At the MS1 level, ZrIr2Si2 (I4/mmm) shows a near-Fermi-level density of states (DOS, window half-width ≈ 0.2 eV) of 0.330 states/eV per atom.

At the PET-MAD-S 1.6 (machine-learned potential) level, Cd8Ge (I4/mmm) shows a lowest optical phonon frequency at Γ (imaginary shown as negative) of 22.17 cm⁻¹.

At the DFT (r2SCAN) level, TiO (P-62m) shows an atomic volume of 10 Å³/atom. In experiments on TiO (Fm-3m), the volume is 9.11 Å³/atom (diffraction).

At the DFT-PBEsol level, potassium hexafluoropalladate(IV) (K2PdF6) (Fm-3m) shows a lowest optical phonon frequency at Γ (imaginary shown as negative) of 17.08 cm⁻¹, a relative permittivity εr (electronic contribution, averaged over directions) of 2.368, a static refractive index n(0) averaged over directions of 1.539 and an optical birefringence (extraordinary minus ordinary) of 0.000.

At the DFT (LDA) level, LiTaRuSi (F-43m) shows a lowest optical phonon frequency at Γ (imaginary shown as negative) of 214.1 cm⁻¹.

According to hybrid DFT (HSE06), AuRh7 (Fm-3m) has a near-Fermi-level density of states (DOS, window half-width ≈ 0.2 eV) of 1.077 states/eV per atom.

According to r2SCAN+rVV10, NaCl-type indium arsenide has an enthalpy of formation of -0.2 eV/atom. As measured, InAs (F-43m) has a formation enthalpy of -58.6 kJ/mol, or -0.304 eV/atom (298 K).

According to TM, Hf3TaMn4 (P4/mmm) has a near-Fermi-level density of states (DOS, window half-width ≈ 0.2 eV) of 0.973 states/eV per atom, a spin polarisation in the vicinity of the Fermi level of -57.40 % and a maximum local spin moment of 0.829 μ_B.